Computed values

With HSE03, we obtain for RhAgAuZn3 [I4/mmm] a V/N of 15.1 Å³/atom. With PBEsol, we obtain for cadmium zinc sulfide (CdZnS2) [I-42d, no. 122] a V/N of 21.8 Å³/atom. Measurements on AuAl2 (Fm-3m) find a volume of 18.00 Å³/atom (diffraction). With PBEsol, we obtain for purple plague (AuAl2) a V/N of 18.0 Å³/atom. With r2SCAN+D3(BJ), we obtain for GaGeS3 [P-31m] a V/N of 20.5 Å³/atom. With HSE06, we obtain for aluminum niobium oxide (AlNbO4) [I4_1md, no. 109] a V/N of 10.2 Å³/atom. With PBEsol, we obtain for Cs2Rb2Na4SeS3 [I4mm, no. 107] a V/N of 29.1 Å³/atom. Calculations on Nb2TiSnS4Se4 [C2/m, no. 12] with rVV10 yield a V/N of 22.2 Å³/atom. With PBEsol, we obtain for Sc5Au4In [P4/mmm] a V/N of 19.5 Å³/atom.